Simulation summary

Task: estimate the r²SCAN result for WRu₃Si₄ (#146) (+2.25% shear strain between [11-20] and [1-100]).
Answer: average DOS within approximately ±0.2 eV of the Fermi level 0.534 states/eV per atom, E(ε) − E(0) 2.616 meV per atom and shear stress component 2.754 GPa

Task: estimate the MS-PBEl result for V₂TiSiC₄ (#156) (+2.25% uniaxial strain along [0001], other dimensions held).
Answer: average DOS within approximately ±0.2 eV of the Fermi level 0.472 states/eV per atom, E(ε) − E(0) 5.678 meV per atom and longitudinal stress in uniaxial tension (+) or compression (−) 6.889 GPa

Q: What does PBEsol give for Fe6SnGe (P4/mmm) (on the lattice of Fe6GaGe) (remark: without LO-TO splitting)?
A: The highest phonon wavenumber at q = 0 (without LO–TO splitting) is 311 1/cm.

Task: estimate the r²SCAN result for Pb₄SnSe₂Te₃ (#160) (remark: without LO-TO splitting).
Answer: highest phonon wavenumber at q = 0 (without LO–TO splitting) 139 1/cm

Task: estimate the LAK result for MoNi₂Si₂ (#127).
Answer: average DOS within approximately ±0.2 eV of the Fermi level 0.132 states/eV per atom

Q: What does SevenNet-l3i5 (machine-learned potential) give for Al2SeSTe (Cc)?
A: The E_f is -0.81 eV per atom.

Q: What does r²SCAN give for ZnPbBi₂ (#122) (on the lattice of ZnSnBi2)?
A: The lowest q = 0 optical phonon frequency ν_opt (minus sign if imaginary) is 17.66 1/cm.

Task: estimate the rVV10 result for Sr2H4SeS3 (Cm) (-2% uniaxial strain along [001]).
Answer: E(ε) − E(0) 0.506 meV per atom and longitudinal stress in uniaxial tension (+) or compression (−) -0.341 GPa

Q: What does r²SCAN give for AgCuHgSnSe₄ (#82)?
A: The ρ is 6.355 g/cm3, the average nearest-neighbor distance is 2.493 Å, the a-axis lattice constant is 6.009 Å, the c-axis length is 11.67 Å and the mean Sn-site bond distance (CN = 4) is 2.582 Å.

Task: estimate the LDA result for Be₄S₃O (#215) (on the lattice of Be4Se3O) (remark: without LO-TO splitting).
Answer: highest phonon wavenumber at q = 0 (without LO–TO splitting) 638 1/cm

Q: What does PBEsol give for wurtzite indium phosphide (#186)?
A: The lowest q = 0 optical phonon frequency ν_opt (minus sign if imaginary) is 50.16 1/cm.

Task: estimate the LDA result for B2 LiHg.
Answer: average DOS within approximately ±0.2 eV of the Fermi level 0.287 states/eV per atom and Fermi-surface average of v_F 12.20 10⁵ m/s

Task: estimate the r²SCAN result for double perovskite tricalcium tungstate (+2.4% biaxial strain in the (100) plane).
Answer: E(ε) − E(0) 11.07 meV per atom and average in-plane stress (tensile positive) 5.589 GPa

Q: What does rVV10 give for 3R-molybdenum diselenide (+1% uniaxial strain along [1-100]) (remark: without LO-TO splitting)?
A: The highest phonon wavenumber at q = 0 (without LO–TO splitting) is 326 1/cm.
In experiments on MoSe2 (2H, P63/mmc), the highest zone-centre phonon is 353 cm⁻¹ (few layers, film, 2 layers, 300 K, confocal Raman).

Task: estimate the PET-OMat-S (machine-learned potential) result for Ca₄CuZn (#123) (remark: without LO-TO splitting).
Answer: highest phonon wavenumber at q = 0 (without LO–TO splitting) 175 1/cm

Q: What does LDA give for MnFeNiGa (F-43m)?
A: The E_f is -0.18 eV per atom.